Calculations on cubic RuTaP (F-43m, #216) with HSE yield a theoretical band gap of 1.24 eV. Calculations on monoclinic TiGaHgLaO6 (Pc, #7) with r2SCANh yield a theoretical band gap of 2.93 eV. With r²SCAN, we obtain for HfNb2C2 (Immm) a theoretical band gap of 0.00 eV. With r²SCAN, we obtain for triclinic Al3MgSiP5 (P1, #1) a theoretical band gap of 2.11 eV. With HSE, we obtain for tellurobismuthite (Bi2Te3) a theoretical band gap of 0.86 eV. Experiment gives it a band gap of 0.17 eV (rhombohedral tetradymite). With HSE, we obtain for trigonal Ta2Al2Li2O9 (P-3c1, #165) a theoretical band gap of 5.34 eV. With r²SCAN, we obtain for monoclinic Nb4Sr2BaO8Te (P21/m, #11) a theoretical band gap of 1.08 eV. Calculations on MgCd2P2 (P-3m1) with HSE yield a theoretical band gap of 0.95 eV. Calculations on orthorhombic Hf2YCsTe6 (Cmc21, #36) with HSE yield a theoretical band gap of 0.97 eV. With r²SCAN, we obtain for monoclinic ZrHfCa2S6 (P21/c, #14) a theoretical band gap of 1.66 eV. Calculations on orthorhombic ULi3F6 (Cmcm, #63) with HSE yield a theoretical band gap of 3.26 eV. Calculations on triclinic Ge4WO11 (P-1, #2) with r²SCAN yield a theoretical band gap of 2.84 eV.